We ran r2SCAN+U on Na4NiOF4 (space group No. 59) and found that its calculated density is 3.54 g/cm³ and its energy above the lowest-energy combination of other phases is 69 meV atom⁻¹.

When Sr4O2TeSe (space group No. 99) is calculated with HSE06, the theoretical minimum direct band gap is 3.05 eV.

We ran r2SCAN on UCoB2 (space group No. 62) and found that its net magnetization is 0.6 Bohr magnetons per atom.

When YZnPO (space group R-3m) is calculated with r2SCAN, the E_form is -2.1 eV per atom.

We ran r2SCAN on MgNiPt2B (space group No. 189) and found that its shear modulus is 37 GPa and its elastic modulus (E) is 103 GPa.

We ran r2SCAN+rVV10 on CuAu-I ordered In0.5Ga0.5As and found that its E_form is -0.4 eV per atom.

When LaB3C3 clathrate (start: r²SCAN) is calculated with G0W0 from r2SCAN, the minimum direct G0W0 band gap (r2SCAN starting point) is 2.48 eV and the minimum direct gap minus fundamental gap from G0W0 on top of r2SCAN is 1.18 eV.

When Rb2SiBrF5 (space group No. 107) is calculated with r2SCAN+rVV10, the calculated density is 3.72 g/cm³, the energy above the lowest-energy combination of other phases is 38 meV atom⁻¹ and the cohesive energy is 4.46 eV per atom.

We ran r2SCAN+D4 on CH3OSCl (space group No. 14) and found that its E_form is -0.4 eV per atom.

When NaPF6 (space group No. 225) is calculated with PBE0, the E_form is -2.9 eV per atom.

When Be4ReN5 (space group No. 9) is calculated with HSE06, the theoretical band-gap energy is 2.4 eV.

When PrAl2Si2 (space group P-3m1) is calculated with PBE (remark: 4f levels left out), the theoretical band-gap energy is 0.0 eV.

We ran r2SCAN+U on BaFe2Si2O8 (space group No. 150) and found that its volume is 16 Å³/atom.

When NiMn2F6 (space group No. 136) is calculated with r2SCAN, the net magnetization is 0.0 Bohr magnetons per atom.

We ran PBE on RbLiTe (space group No. 194) and found that its E_form is -1.0 eV per atom.

We ran r2SCAN on Ca3SnS4 (space group No. 31) and found that its calculated density is 3.21 g/cm³, its energy above the lowest-energy combination of other phases is 33 meV atom⁻¹ and its cohesive energy is 4.60 eV per atom.

When CaBr4 (space group No. 166) is calculated with r2SCAN+rVV10, the E_form is -1.3 eV per atom.

When SiN (space group No. 36) is calculated with PBE, the calculated density is 2.71 g/cm³, the energy above the lowest-energy combination of other phases is 118 meV atom⁻¹ and the cohesive energy is 5.73 eV per atom. Experiment gives SiN (phase not stated) a density of 3.17 g/cm³ (silicocyanogen, (Si2N2)x).

When MgPdSi (space group P-62m) is calculated with r2SCAN, the net magnetization is 0.0 Bohr magnetons per atom.

We ran r2SCAN+rVV10 on EuSe (space group Pm-3m) and found that its net magnetization is 3.5 Bohr magnetons per atom. In experiments on EuSe (NaCl type, Fm-3m), the saturation moment per atom is 3.35 μB (0 K, ferromagnetic state in applied field).

When Be11C4N2 (space group R-3m) is calculated with r2SCAN, the E_form is -0.5 eV per atom.

When BaZnGa (space group P6/mmm) is calculated with r2SCAN, the E_form is -0.4 eV per atom.

When MnRuAl (space group Cmmm) is calculated with r2SCAN, the volume is 13 Å³/atom.

When CdNi2F7 (space group No. 14) is calculated with r2SCAN+U, the E_form is -2.2 eV per atom.

When K5Ni2O6 (space group No. 5) is calculated with r2SCAN, the E_form is -1.3 eV per atom.

We ran r2SCAN+U on MgCo4F10 (space group No. 5) and found that its volume is 11 Å³/atom.

We ran r2SCANh on ordered Ba0.2Sr0.8S (space group No. 71) and found that its volume is 29 Å³/atom.

When EuTiO3 (space group No. 221) is calculated with PBE, the calculated density is 6.80 g/cm³, the cohesive energy is 6.45 eV per atom and the density of states at the Fermi level is 0.54 per eV per atom. Experiment gives it a density of 6.952 g/cm³ (perovskite type, X-ray cell volume).

We ran LDA on PbGeO3 (space group Pm-3m) and found that its volume is 11 Å³/atom. As measured, PbGeO3 (R-3) has a volume of 17.08 Å³/atom (293 K, diffraction).

When K4CdO2F2 (space group No. 139) is calculated with r2SCANh, the net magnetization is 0.0 Bohr magnetons per atom.

When Fe3Rh5 (space group No. 123) is calculated with r2SCAN, the volume is 13 Å³/atom.

We ran r2SCAN on NaAlSeCl2 (space group Ima2) and found that its E_form is -1.7 eV per atom.